formula  symmetry  system  method  remark  magnetization M [μ_B/atom]  measured
SnMoTe4  Cmc21, orthorhombic  using the ZrSnTe4 cell parameters  rev-vdW-DF2  -  0.1  -
L10 FePt  -  +0.8% biaxial strain parallel to (001)  r2SCAN+rVV10  not the ground state  0.0  unstrained FePt (P4/mmm): net moment = 1.7 μB/atom
fcc neptunium dihydride  -  -  TASK  not the ground state  1.4  -
VMn3Te8  R-3m  -  rev-vdW-DF2  -  0.8  -
SrPdFeAs2  F222  +0.8% uniaxial strain along [001]  DFT (LDA)  -  0.0  -
Ni2AgCo7  P3m1, trigonal  -  DFT (r2SCAN)  -  1.4  -
RhCo4Ga5  P4/mmm  +1% uniaxial strain along [001], other dimensions held  DFT (r2SCAN)  -  0.2  -
La2CuN3  Immm  +2.4% biaxial strain in the (100) plane  hybrid DFT (HSE06)  -  0.0  -
Mn2BaPSb  I4mm, tetragonal  alternating spin-up and spin-down (001) planes  DFT (PBEsol)  -  0.0  -
diiron boride  I4/mcm, tetragonal  pressure: 4.5 GPa  rSCAN  -  1.5  Fe2B (Al2Cu type, I4/mcm) at ambient pressure: saturation moment per atom = 1.28 μB (bulk magnetic measurements)
NiPdCo2Fe4  P4mm, tetragonal  pressure: 6 GPa  DFT (LDA)  -  1.9  -
Pt4NiAl2Co3  Amm2  -  hybrid DFT (HSE06)  -  0.7  -
L10 NiPt  P4/mmm  +2.4% biaxial strain in the (100) plane  DFT (r2SCAN)  -  0.6  unstrained NiPt (disordered, Fm-3m): saturation moment per atom = 0.25 μB (disordered, vibrating sample magnetometer)
Ni2PdPt2Fe3  Pmmm, orthorhombic  -  DFT (r2SCAN)  -  1.5  -
CuRhF6  C2/m, monoclinic  C2/m configuration, 33% heteroatomic pairs  r2SCAN+rVV10  -  0.2  -
WMoRb2Cl12  R-3m, rhombohedral  +3% biaxial strain parallel to (0001)  DFT (PBEsol)  -  0.1  -